DFT results

carbon dioxide (CO₂) (P4₂/mnm, No. 136) (at 2 GPa) was studied in rVV10 (remark: without LO-TO splitting), where its highest phonon wavenumber at q = 0 (without LO–TO splitting) equals 2279 cm⁻¹. In experiments on CO2 (alpha-CO2 (cubic), Pa-3), the highest zone-centre phonon is 2344 cm⁻¹ (film, 65 K, infrared transmission spectroscopy). Within PET-MAD-S 1.6 (machine-learned potential), Li₂HgSiSe₃Te (Cm, No. 8) (remark: without LO-TO splitting) is found to have a highest phonon wavenumber at q = 0 (without LO–TO splitting) of 421 cm⁻¹. Within DFT-PBEsol, Mn2Pd3Ni3 (Pmmm) (remark: without LO-TO splitting) is found to have a highest phonon wavenumber at q = 0 (without LO–TO splitting) of 262 cm⁻¹. Within PET-MAD-S 1.6 (machine-learned potential), Mg₅Ag₃ (Cmmm, No. 65) (remark: without LO-TO splitting) is found to have a highest phonon wavenumber at q = 0 (without LO–TO splitting) of 331 cm⁻¹. Within MACE-MPA-0 (machine-learned potential), TaNb₉ (P4/mmm, No. 123) (remark: without LO-TO splitting) is found to have a highest phonon wavenumber at q = 0 (without LO–TO splitting) of 212 cm⁻¹. Within PET-OMAD-S (machine-learned potential), Ge₄SSe₃ (P4/mmm, No. 123) (remark: without LO-TO splitting) is found to have a highest phonon wavenumber at q = 0 (without LO–TO splitting) of 187 cm⁻¹. InAlAs2 (P3m1) was studied in PET-OMAD-S (machine-learned potential) (remark: without LO-TO splitting), where its highest phonon wavenumber at q = 0 (without LO–TO splitting) equals 335 cm⁻¹. WMo₅N₃ (P3m1, No. 156) was studied in PET-MAD-S 1.6 (machine-learned potential) (remark: without LO-TO splitting), where its highest phonon wavenumber at q = 0 (without LO–TO splitting) equals 547 cm⁻¹. RbPbBi (P63mc) was studied in DFT (LDA) (remark: without LO-TO splitting), where its highest phonon wavenumber at q = 0 (without LO–TO splitting) equals 126 cm⁻¹. Within DFT-HSE06, La₁₂Sn₃Al (P4/mmm, No. 123) (remark: without LO-TO splitting) is found to have a highest phonon wavenumber at q = 0 (without LO–TO splitting) of 171 cm⁻¹. alpha-Ti₃Au (Pm-3m, No. 221) was studied in vdW-DF-cx (remark: without LO-TO splitting), where its highest phonon wavenumber at q = 0 (without LO–TO splitting) equals 267 cm⁻¹. In6AlSb3As4 (R3m) was studied in MACE-MPA-0 (machine-learned potential) (remark: without LO-TO splitting), where its highest phonon wavenumber at q = 0 (without LO–TO splitting) equals 184 cm⁻¹. Within DFT-PBEsol, TiZnIn (P6₃/mmc, No. 194) (remark: without LO-TO splitting) is found to have a highest phonon wavenumber at q = 0 (without LO–TO splitting) of 225 cm⁻¹. VCu₃ (P6₃/mmc, No. 194) was studied in HISS (remark: not the ground state; without LO-TO splitting), where its highest phonon wavenumber at q = 0 (without LO–TO splitting) equals 257 cm⁻¹. Ba2PtCoSb2 (P-6m2) was studied in DFT-PBEsol (remark: without LO-TO splitting), where its highest phonon wavenumber at q = 0 (without LO–TO splitting) equals 200 cm⁻¹. Mg₃La₄Ag (P4/mmm, No. 123) was studied in PET-MAD-S 1.6 (machine-learned potential) (remark: without LO-TO splitting), where its highest phonon wavenumber at q = 0 (without LO–TO splitting) equals 195 cm⁻¹. Within PBEsol+D3(BJ), Sr₂TeI₂ (R-3m, No. 166) (remark: without LO-TO splitting) is found to have a highest phonon wavenumber at q = 0 (without LO–TO splitting) of 160 cm⁻¹. Within PET-MAD-S 1.6 (machine-learned potential), In₂SiSTe₂ (P3m1, No. 156) (remark: without LO-TO splitting) is found to have a highest phonon wavenumber at q = 0 (without LO–TO splitting) of 271 cm⁻¹. Mg₃Y₂LuN₃O₃ (C2/m, No. 12) was studied in SevenNet-0 (machine-learned potential) (remark: without LO-TO splitting), where its highest phonon wavenumber at q = 0 (without LO–TO splitting) equals 558 cm⁻¹. Within PET-MAD-S 1.6 (machine-learned potential), Nb₂MoPt (P4/mmm, No. 123) (remark: without LO-TO splitting) is found to have a highest phonon wavenumber at q = 0 (without LO–TO splitting) of 223 cm⁻¹. Within DFT-HSE06, Zr3HfCN3 (P4/mmm) (remark: without LO-TO splitting) is found to have a highest phonon wavenumber at q = 0 (without LO–TO splitting) of 571 cm⁻¹. Sc₂Ag₂Cu₂MgIn (P-4m2, No. 115) was studied in DFT-PBEsol (remark: without LO-TO splitting), where its highest phonon wavenumber at q = 0 (without LO–TO splitting) equals 269 cm⁻¹. Within DFT-PBEsol, ZrHfSi (I4/mmm) (remark: without LO-TO splitting) is found to have a highest phonon wavenumber at q = 0 (without LO–TO splitting) of 338 cm⁻¹. LaInH₆ (R-3m, No. 166) was studied in DFT-PBEsol (remark: without LO-TO splitting), where its highest phonon wavenumber at q = 0 (without LO–TO splitting) equals 1378 cm⁻¹. Within rVV10, NbPt₃S₃Se₅ (P3m1, No. 156) (remark: without LO-TO splitting) is found to have a highest phonon wavenumber at q = 0 (without LO–TO splitting) of 304 cm⁻¹. Li₂TeI₆ (R-3, No. 148) was studied in rVV10 (remark: without LO-TO splitting), where its highest phonon wavenumber at q = 0 (without LO–TO splitting) equals 221 cm⁻¹. Within MACE-MPA-0 (machine-learned potential), TiW₂Al₅ (P4/mmm, No. 123) (remark: without LO-TO splitting) is found to have a highest phonon wavenumber at q = 0 (without LO–TO splitting) of 309 cm⁻¹. HfNiAgAl (F-43m, No. 216) was studied in SevenNet-0 (machine-learned potential) (remark: without LO-TO splitting), where its highest phonon wavenumber at q = 0 (without LO–TO splitting) equals 244 cm⁻¹. Within DFT-PBEsol, Sr₂In₆Sn (P-3m1, No. 164) (remark: without LO-TO splitting) is found to have a highest phonon wavenumber at q = 0 (without LO–TO splitting) of 153 cm⁻¹. Within PET-OMat-S (machine-learned potential), CoAg₈ (I4/mmm, No. 139) (remark: without LO-TO splitting) is found to have a highest phonon wavenumber at q = 0 (without LO–TO splitting) of 154 cm⁻¹. Within rev-vdW-DF2, Ti₃S₅Te (P31m, No. 157) (remark: without LO-TO splitting) is found to have a highest phonon wavenumber at q = 0 (without LO–TO splitting) of 359 cm⁻¹. Fe₄CoPd₃ (P4/mmm, No. 123) was studied in PET-OMat-S (machine-learned potential) (remark: without LO-TO splitting), where its highest phonon wavenumber at q = 0 (without LO–TO splitting) equals 242 cm⁻¹.